compound	symmetry	case	lab value	theory	remark	computed band gap [eV]
CrK₃O₄	I4̄2m	-	-	PBEsol	-	0.00
CRuZr₆	P1̄	-	-	HSE06	-	0.00
La₂NiO₁₂Sr₂W₂	R3̄m	20 GPa	-	r²SCAN	-	2.23
LaO₄Zn₃	Pm3̄n	-	-	r2SCAN+D3(BJ)	-	0.00
C₁₀H₁₈	P2₁/c	1 GPa	-	HSE06+D3	-	7.65
Cl₅Rb₂SbSe	I4mm	-	-	HSE06	-	1.18
Mg₂N₄SiSn	I4̄2m	4.5 GPa	-	DD-r2SCANH	-	3.49
Ag₃Ba₃CaPd₃Sr₂	C2	(100)-plane biaxial strain: +2%	-	HSE06	-	0.00
Pt₂SSeSnTe₄	Cm	shear strain of +4.5% between the [001] and [010] directions	-	HSE06+D3(BJ)	-	0.00
C2Cl4N3P	Cmcm	-3% uniaxial strain along [001], other dimensions held	-	r2SCAN+rVV10	-	3.93
Hf2RePt	P4/mmm	-	-	HSE06	-	0.00
Fe₂TiZn	P4/mmm	-	-	PBEsol+DMFT	-	0.00
CdHgTe₄Zn₂	Cm	(001)-plane biaxial strain: +1%	-	optB86b-vdW	-	0.19
As	Imma	-	As (amorphous): band gap 1.18 eV (300 K)	HSE06+D3(BJ)	-	0.00
Ag₂GeSTe₂	Cmc2₁	uniaxial strain ∥ [100]: +1.6%	-	AM05	-	0.00
CrI₆LiRb₂	P3̄m1	(0001)-plane biaxial strain: -1.5%	-	M06-2X	-	3.74
CoGeY	P6₃/mmc	-	CoGeY (Pnma): band gap 0 eV (a metal, no gap)	HSE06	-	0.00
MoPdS4	P21/c	on the lattice of MoPdSe4	-	HSE06	-	0.00
1T-Nb2CS2	P-3m1	at 1.5 GPa	Nb2CS2 (MXene) at ambient pressure: band gap 0 eV (a metal, no gap)	PBEsol+DMFT	-	0.00
Br₂C₁₈F₁₀N₂S₂	P2₁/c	4 GPa	-	HSE12	-	3.04
Ti2PtNi	P21/m	-	-	r²SCAN	-	0.00
HfSnS2Te2	Imma	+1.2% biaxial strain in the (001) plane	-	r²SCAN	-	0.00
FeGa₂	Fddd	-	-	HSE06	-	0.67
CoTa	Pm3̄m	-	-	SCAN	not the ground state	0.00